Calculated properties

## Al4CO4 [Cmc21], -0.5% uniaxial strain along [100]
r²SCAN results
V/N: 12.3 Å³/atom
observed: unstrained Al4CO4 (Cmc21): volume 12.46 Å³/atom (diffraction)

## K2HgSiSe4 [I-42m], on the lattice of K2HgGeSe4
DFT-LDA results
remark: doubtful
electron band mass: 0.46 m_0

## C8H10N2O6 [No. 1], at 4.5 GPa
GW (G0W0 from HSE06) results
theoretical VBM–CBM gap: 5.32 eV

## Cr2Lu2C3 [No. 12], +1.6% biaxial strain in the (100) plane
WC results
remark: doubtful: the average over energy may be far from the value at the Fermi level itself, and can even change the other way
density of states N(E) averaged over approximately E_F ± 0.2 eV: 0.625 states/eV per atom

## Pd4La2Si4ON [No. 123]
MS1 results
density of states N(E) averaged over approximately E_F ± 0.4 eV: 0.386 states/eV per atom

## body-centered cubic Ag3PO4, +1.6% uniaxial strain along [001]
SCAN results
median optical transition energy E_med: 8.084 eV
E_strain: 0.665 meV atom⁻¹
uniaxial stress (+ tensile, − compressive): 1.173 GPa

## Sn2InAu9 [No. 187], +3% biaxial strain in the (0001) plane, other dimensions held
r²SCAN results
mean distance to the closest neighbouring atom: 2.823 Å
minimum distance from Sn to its nearest neighbors: 2.852 Å
maximum distance from Sn to its first-shell neighbors: 2.860 Å

## NiAg2GeSe4 [No. 31]
SevenNet-0 (machine-learned potential) results
minimum optical phonon frequency ω_min at the Γ point (imaginary modes negative): 25.05 cm⁻¹

## HgCdAgBSe4 [No. 82], +1% uniaxial strain along [100]
vdW-DF-cx results
remark: doubtful: the gap is so narrow that the bands may be crossed or inverted
theoretical VBM–CBM gap: 0.13 eV

## Zn3Ni4Fe [No. 123], -1% biaxial strain in the (001) plane
BEEF-vdW results
V/N: 12.1 Å³/atom

## Al2OTe2 [No. 44]
HSEsol results
electron band mass: 0.39 m_0

## Ni5Ru [No. 38]
PBEsol+DMFT results
theoretical VBM–CBM gap: 0.00 eV

## ZnTl2F4 [No. 139]
GGA-PBEsol results
V/N: 16.5 Å³/atom

## HfAg2Rb2Te4 [No. 12]
r²SCAN results
D_calc: 6.175 g cm⁻³
mean distance to the closest neighbouring atom: 3.026 Å
unit-cell edge length a: 16.44 Å
b-axis length: 4.362 Å
c-axis lattice parameter: 8.601 Å
conventional unit cell angle β: 110.3 °

## CN [No. 58], at 4 GPa
HSE12s results
remark: doubtful: the k-points may have missed a band edge, or a crossing of bands
electron band mass: 1.02 m_0

## Al3In2AsP4 [No. 160]
HSE results
theoretical E_g^dir: 1.895 eV
harmonic mean of the directional hole effective masses: 0.288 m_0

## RhCo7 [P-6m2]
GGA-PBEsol results
elastic stiffness coefficient c13: 138.7 GPa
elastic stiffness coefficient c33: 461.9 GPa
elastic stiffness coefficient c44: 108.5 GPa
highest spin moment of any atom: 1.751 μ_B
Poisson's ratio (Hill): 0.290
longitudinal sound velocity v_l (polycrystalline): 6.396 km/s

## Pt3Ta [No. 221], +2% biaxial strain in the (110) plane
r²SCAN results
D_calc: 19.86 g cm⁻³
mean distance to the closest neighbouring atom: 2.755 Å
minimum distance from Ta to its nearest neighbors: 2.755 Å
maximum distance from Ta to its first-shell neighbors: 2.867 Å
lattice strain Δd/d_0 of the (110) planes: -1.974 %

## Cr4TaTi [No. 216]
DFT-LDA results
theoretical VBM–CBM gap: 0.00 eV

## Sn4AuPd2 [No. 166], at 2.5 GPa
GGA-PBEsol results
density of states N(E) averaged over approximately E_F ± 0.2 eV: 0.333 states/eV per atom

## TiMo3Se6Te2 [Imm2], at 8 GPa
vdW-DF-cx results
density of states N(E) averaged over approximately E_F ± 0.4 eV: 0.389 states/eV per atom

## 1T-TiS2 [P-3m1]
DFT-LDA results
density of states N(E) averaged over approximately E_F ± 0.2 eV: 0.226 states/eV per atom
Fermi velocity averaged over the Fermi surface: 3.804 10⁵ m/s

## In3GaZn2Ba6 [No. 71]
PET-OMat-S (machine-learned potential) results
E_form: -0.31 eV/atom

## Ga2AsBi [No. 122], at 1.5 GPa
WC results
theoretical VBM–CBM gap: 0.00 eV